Sn3GeSi2N8 in #6, -0.75% biaxial strain in the (100) plane by LDA → electron effective mass 0.28 m_e
Cs2AgBiBr6 in P4/mmm, P4/mmm order with 67% unlike pairs by PBEsol+D3 → computed band gap 0.00 eV [experiment: Cs2AgBiBr6 (double perovskite, Fm-3m): band gap = 2.1 eV (indirect, approximate)]
Ta2Mo in #164 by PET-OMAD-S (machine-learned potential) → lowest optical phonon at the zone centre (negative if imaginary) 124.7 cm⁻¹
W2S3Se in #6 by PBE (remark: doubtful: it includes the strain energy of another functional's geometry) → formation energy -0.77 eV/atom
V2MnCoP2 in R3m by MACE-MPA-0 (machine-learned potential) → shear modulus (Hill average) 52.30 GPa, Young's modulus (Hill average) 145.1 GPa, elastic constant C11 294.6 GPa, elastic constant C12 186.4 GPa, elastic constant C13 178.5 GPa, elastic constant C33 267.3 GPa
RuCu in #156 by PBEsol → volume 12.6 Å³/atom
GeSiO4 in P21/c by PBEsol → lattice constant a 5.119 Å, lattice constant b 4.318 Å, lattice constant c 5.118 Å, density 5.291 g/cm³, mean distance to the nearest neighbour 1.788 Å, β of the conventional cell 113.9 °
TiMoS4 in #8 by r²SCAN+D3(BJ) → lattice constant a 12.09 Å, lattice constant b 3.222 Å, lattice constant c 5.684 Å, density 4.138 g/cm³, mean distance to the nearest neighbour 2.400 Å, β of the conventional cell 99.52 °
Ca3MnCr2O8 in #4 by PBE+U → lattice constant a 5.495 Å, lattice constant b 5.436 Å, lattice constant c 11.32 Å, β of the conventional cell 90.20 °
TaNb2CN2 in #187, +1.5% biaxial strain in the (0001) plane by PW91 → density of states within about 0.2 eV of the Fermi level 0.412 states/eV per atom
SnGe2N4 in #160, +1.6% biaxial strain in the (0001) plane by PBE → strain normal to the (0001) plane -0.614 %
aluminum niobate in #44, on the lattice of VNbO4 by PBE → computed smallest direct gap 3.578 eV
iron monosilicide in #221 by RPBE → formation energy -0.43 eV/atom [experiment: FeSi (FeSi type, P213): formation enthalpy = -19.2 kcal/mol]
SnTeO5 in #38 by PBEsol (remark: doubtful) → density of states within about 0.4 eV of the Fermi level 0.132 states/eV per atom
SmScIr4 in #216 by PET-OMat-S (machine-learned potential) (remark: without LO-TO splitting) → highest zone-center phonon 225 cm-1
CdHgZn2Se4 in P3m1, P3m1 order with 30% unlike pairs by RPBE+D3 (remark: doubtful: it includes the strain energy of another functional's geometry) → energy relative to the P3m1 order with 20% unlike pairs 0.131 meV/atom
cubic perovskite YAlO3 in Pm-3m by r²SCAN → volume 10.0 Å³/atom [experiment: YAlO3 (P63/mmc): volume = 12.34 Å³/atom (diffraction)]
Cr3FeSi4 in #146 by MACE-MPA-0 (machine-learned potential) → formation energy -0.35 eV/atom
GaInN2 in #12, on the lattice of ScInN2 by PBE (remark: doubtful) → density of states within about 0.4 eV of the Fermi level 0.021 states/eV per atom
Ta8C3N5 in #47, Pmmm order with 54% unlike pairs by PBE → density 14.68 g/cm³, mean distance to the nearest neighbour 2.202 Å, lattice constant a 3.132 Å, lattice constant b 4.442 Å, lattice constant c 12.63 Å
Ga2S2Te in #109 by PET-OMat-S+D3(BJ) (machine-learned potential) → volume 25.0 Å³/atom
zinc oxide in #136, at 1.5 GPa by SevenNet-l3i5 (machine-learned potential) → volume 12.8 Å³/atom [experiment: ZnO (P63mc) at ambient pressure: volume = 11.80 Å³/atom (diffraction)]
TaMo3S8 in #25, -0.8% uniaxial strain along [001] by GFN1-xTB (tight binding) (remark: doubtful: it relaxed to a cell whose proportions differ from the given one's by over 8%) → density of states within about 0.4 eV of the Fermi level 0.295 states/eV per atom, energy relative to the unstrained cell 0.521 meV/atom, uniaxial stress, positive in tension -1.180 GPa
SnSiO3, 2D sheet by HSE06@PBE → ionization potential 6.33 eV
Ga2PAs in #156, -1.5% biaxial strain in the (0001) plane by PBE0@PBE → computed smallest direct gap 2.550 eV [experiment: GaP0.5As0.5 (alloy, F-43m): smallest direct gap = 2.04 eV (polycrystal, 1e+17 carriers per cm³, 300 K, electroreflectance)]
GeTi3O8 in #21, on the lattice of HfTi3O8 by GLLB-SC → computed smallest direct gap 4.513 eV
CaCuSnO4 in #107 by WC (remark: doubtful) → density of states within about 0.2 eV of the Fermi level 0.105 states/eV per atom
MoAg in #51 by TPSS → density of states within about 0.2 eV of the Fermi level 0.814 states/eV per atom, mean Fermi velocity 3.893 10⁵ m/s
sodium bismuthate in #12 by SevenNet-0 (machine-learned potential) → volume 15.8 Å³/atom [experiment: NaBiO3 (R-3): volume = 14.30 Å³/atom (diffraction)]
rutile manganese(II) fluoride in #136 by PW91 (remark: not the ground state; without LO-TO splitting) → highest zone-center phonon 467 cm-1 [experiment: highest zone-centre phonon = 476 cm⁻¹ (rutile, single crystal, 298 K, B2g, highest Raman-active mode; infrared modes not listed, Raman scattering)]
TiMoRe2 in #225, -3% biaxial strain in the (110) plane, other dimensions held by PBEsol → density of states within about 0.2 eV of the Fermi level 0.390 states/eV per atom, mean Fermi velocity 4.143 10⁵ m/s, energy relative to the unstrained cell 64.42 meV/atom, mean in-plane stress, positive in tension -24.55 GPa
Ti3TaSi8 in #8, +3.6% uniaxial strain along [010] by PBEsol → volume 14.3 Å³/atom